First-principles data

A thin (100)-oriented layer of HfO2 (approx. thickness 12 Å, S instead of the outermost O) was studied in PBEsol, where its electron affinity equals 5.06 eV.
Neutral antisite Ti on the Zr sublattice in ZrTiN2O in Cc (supercell of 30 atoms) was studied in HSE06+D3(BJ)-ATM, where its calculated widest gap near the Fermi level equals 2.751 eV and its calculated gap between filled and empty levels equals 2.751 eV.
Within PBEsol, a sheet of ZrTe2 is found to have a work function of 4.95 eV.
Within PBE, Zr3NbC4 in R-3m is found to have a lattice constant a of 3.286 Å, a lattice constant c of 32.24 Å, a density of 6.849 g/cm³, a mean distance to the nearest neighbour of 2.312 Å and a shortest distance between two atoms of 2.275 Å.
vacancy-ordered double perovskite Cs2PtBr6 (1 1 0) (7.8-Å-thick slab) was studied in PBE, where its calculated band gap equals 1.67 eV. In experiments on bulk Cs2PtBr6 (Fm-3m), the optical gap is 1.88 eV (powder).
Ba substituting for Sr in SrPt2 in Fd-3m (1 in 8) was studied in rev-vdW-DF2, where its density of states within about 0.4 eV of the Fermi level equals 0.569 states/eV per atom.
Within SevenNet-l3i5+D3(BJ) (machine-learned potential), Bi2O2Se (1 0 0) in I4/mmm (5.8-Å-thick slab) is found to have a surface energy of 1.02 J/m2.
A neutral vacant In site (11-fold site) in In2Bi in P6_3/mmc (supercell of 36 atoms) was studied in PBEsol, where its density of states within about 0.4 eV of the Fermi level equals 0.451 states/eV per atom.
zinc-blende MgSe (1 1 0) (4.2-Å-thick slab) was studied in PBEsol, where its ionization energy equals 6.48 eV.
Au2Cu (0001) in P-3m1 (13.3-Å-thick slab) was studied in PBE, where its work function equals 4.90 eV.
A free-standing 2D crystal of brucite MgH2O2 (2-layer slab) was studied in HSE06@PBE, where its electron affinity equals 0.87 eV.
Within SCAN, La8Sn5Pb in I-4 (remark: doubtful: it includes the strain energy of another functional's geometry) is found to have an energy of mixing from La4Pb3 and La4Sn3 in the I-43d structure of 0.054 meV/atom.
A neutral Al vacancy in Mg2AlIn in P2/m (32-atom cell) was studied in PBEsol, where its mean outward shift of the defect site's first shell of neighbours equals 0.006 Å and its largest shift of a host atom equals 0.119 Å.
Substitutional Zr on the Y site in cubic Laves phase YAl2 (substitution level 1/8) was studied in r2SCAN, where its lattice constant a equals 7.808 Å, its mean distance from the doped site to its 16 nearest neighbours equals 3.244 Å and its change in volume per atom equals -1.757 %.
Within MACE-MPA-0+D3(BJ) (machine-learned potential), SnPt2S3Se3 in Cm is found to have a volume of 21.4 Å³/atom.
Within PBEsol, NiCu (11-20) in P-6m2 (4.9-Å-thick slab) is found to have a mean distance to the nearest neighbour of 2.381 Å, a distance between the film's outermost nuclei of 3.624 Å and a shortest distance between two atoms of 2.354 Å.